Calculated properties

## ThHf5N8 (P4332)
DFT-r2SCAN results
formation energy: -1.8 eV/atom

## FeIr2Be (Fm-3m)
DFT-r2SCAN results
formation energy: -0.4 eV/atom

## LiVP (P4/nmm)
DFT-r2SCAN results
formation energy: -0.8 eV/atom

## MnSi (Pm-3m), no spin
DFT-r2SCAN results
formation energy: -0.1 eV/atom
experiment: MnSi (P213): formation enthalpy -14.48 kcal/mol (298 K)

## Li2WO4·H2O (Pna21)
DFT-r2SCAN results
formation energy: -2.0 eV/atom

## ZnBe4Se5 (I-4)
r²SCAN+rVV10 results
formation energy: -0.9 eV/atom

## lead hafnium oxide (R-3c)
r²SCAN+U results
formation energy: -2.8 eV/atom

## Cu24AsSe11 (P1)
DFT-r2SCAN results
formation energy: -0.1 eV/atom

## NaSrTiTaN4 (P4/nmm)
DFT-r2SCAN results
formation energy: -1.3 eV/atom

## Ba13Ta16O48 (P-6m2)
DFT-r2SCAN results
formation energy: -3.1 eV/atom

## Cs6SnO (C2/m)
r²SCAN+rVV10 results
formation energy: -0.5 eV/atom

## Cd15Zn16AlPTe31 (Cm)
HSEsol results
formation energy: -0.5 eV/atom

## Zn12Sn12BiAs6P17 (C2)
r²SCANh results
formation energy: -0.3 eV/atom

## ZnBeSi2N4 (Pna21)
DFT-r2SCAN results
formation energy: -1.1 eV/atom

## RbAgMgSnO4 (P21/c)
DFT-r2SCAN results
formation energy: -1.8 eV/atom

## Tl2WO6 (P321)
DFT-r2SCAN results
formation energy: -1.4 eV/atom

## Ba2Sr2Cu2MgScO5TeSeF (P4/nmm)
HSE06+D3 results
formation energy: -2.6 eV/atom

## Sc3Mo8N16 (R-3m)
DFT-r2SCAN results
formation energy: -0.9 eV/atom

## GdLu2H3O3 (Imm2)
DFT-r2SCAN results
formation energy: -2.4 eV/atom

## K4MgS3 (C2/m)
r²SCAN+rVV10 results
formation energy: -1.3 eV/atom

## V3WRe5Al (I4/mmm)
DFT (LDA) results
formation energy: -0.3 eV/atom

## LiSc6RhBr12 (R-3)
DFT-r2SCAN results
formation energy: -1.8 eV/atom

## PbFCl-type dysprosium oxide chloride
DFT-r2SCAN results
formation energy: -3.5 eV/atom
experiment: formation enthalpy -986.2 kJ/mol (powder, average of published experimental values)

## Li12SiCl16 (I-43m)
DFT-r2SCAN results
formation energy: -1.9 eV/atom

## Li2NdCuOSeS (P4/nmm)
r²SCAN+rVV10 results
formation energy: -1.8 eV/atom

## V5S9 (Cm)
DFT-r2SCAN results
formation energy: -1.1 eV/atom

## Li6Ba8Mg2NF23 (Pmmn)
DFT-r2SCAN results
formation energy: -3.7 eV/atom

## arsenic anhydride (P212121)
DFT-r2SCAN results
formation energy: -1.2 eV/atom
experiment: formation enthalpy -924.9 kJ/mol

## YAsP4 (P21/m)
DFT-r2SCAN results
formation energy: -0.6 eV/atom

## Cd2Hf3S8 (P4332)
r²SCAN+rVV10 results
formation energy: -1.4 eV/atom

## Li2MoO4 (Pnma)
r²SCAN+U+rVV10 results
formation energy: -2.1 eV/atom
experiment: Li2MoO4 (R-3): formation enthalpy -1520 kJ/mol, or -2.251 eV/atom (298.15 K, National Bureau of Standards evaluation of thermochemical measurements)

## FeNi3 (Cmmm)
DFT-r2SCAN results
formation energy: -0.1 eV/atom